Calculated properties

Q: What does PET-OMat-S (machine-learned potential) give for the (11$\bar{2}$0) aluminum diboride surface [P6/mmm] (slab thickness = 9.0 Å)?
A: The surface energy is 2.04 J/m2.

Task: estimate the WC result for a (010) slab of InSn (film thickness ~10 Å, {110}-oriented with respect to the parent cubic axes, Cd in place of the outermost In) (remark: doubtful).
Answer: density of states within about 0.2 eV of the Fermi level 0.517 states/eV per atom

Q: What does r2SCAN meta-GGA give for Cd$_\text{Pb}$ (8-fold site) in shandite Ni$_{3}$Pb$_{2}$S$_{2}$ (1 out of 8)?
A: The lattice constant a is 5.579 Å, the lattice constant c is 13.69 Å, the mean distance from the doped site to its 8 nearest neighbours is 2.839 Å and the change in volume per atom is -1.051 %.

Q: What does MS2 give for the (100) Au$_{3}$Bi surface [Pmmn] (slab thickness = 9.3 Å)?
A: The computed band gap is 0.00 eV.

Q: What does optB88-vdW give for the (11$\bar{2}$0) CdSnSb$_{2}$ surface [P3m1] (slab thickness = 4.6 Å)?
A: The ionization energy is 5.05 eV.

Task: estimate the HSE06@PBE result for the (11$\bar{2}$0) wurtzite cadmium sulfide surface [P6$_{3}$mc] (slab thickness = 8.3 Å).
Answer: ionization energy 6.79 eV
Experimentally, CdS (P63mc) has an ionisation energy of 7.26 eV (photoemission).

Task: estimate the PBE0@PBE result for the (010) GeSiO$_{4}$ surface [Cmmm] (slab thickness = 6.1 Å).
Answer: electron affinity 4.58 eV

Task: estimate the DFT (PBE) result for the (010) surface of Ga3Sb2P [Imm2] (6.2 Å film).
Answer: electron affinity 4.55 eV

Q: What does DFT (PBE) give for a (100) slab of sodium iron arsenide (~14 Å thick, indexed on the ordered crystal's axes, outermost As replaced by Pb) (remark: doubtful: the cells may be in different spin or electronic states, so their differences needn't come from the stated change)?
A: The density of states within about 0.2 eV of the Fermi level is 0.714 states/eV per atom, the spin polarisation near the Fermi level is 0.69 % and the largest spin moment on one atom is 2.318 μB.

Task: estimate the DFT (PBE) result for Al$_\text{As}$ (q = 0) (next to 1 Al and 3 In) in InAlAs$_{2}$ [Ima2] (32-atom host supercell, chemical potentials taken from the elemental phases) (remark: doubtful).
Answer: defect formation energy 2.49 eV

Q: What does HSE06 hybrid DFT give for a neutral Al vacancy (site 2 of 2) in InAl2BP4 [P3m1] (32-atom cell) (remark: doubtful)?
A: The net spin moment of the cell is 0.500 μB and the largest spin moment on one atom is 0.068 μB.

Q: What does DFT (PBE) give for Si4GeC3 [Cm]?
A: The lattice constant a is 12.39 Å, the lattice constant b is 3.218 Å and the lattice constant c is 5.806 Å.

Task: estimate the RPBE+D3 result for a sheet of SnSSe [C2/m] (1 layer).
Answer: ionization energy 6.04 eV

Task: estimate the DFT (PBE) result for Y3ScCu4 [Im-3m].
Answer: density of states within about 0.4 eV of the Fermi level 0.771 states/eV per atom

Q: What does DFT (PBE) give for Sr$_{4}$In$_{2}$PN [Amm2]?
A: The energy of formation is -0.57 eV/atom.

Q: What does RPBE give for the (001) B1 lead telluride surface (slab thickness = 16.4 Å)?
A: The ionization energy is 4.52 eV.
In experiments on PbTe (Fm-3m), the ionisation energy is 5 eV (photoemission threshold).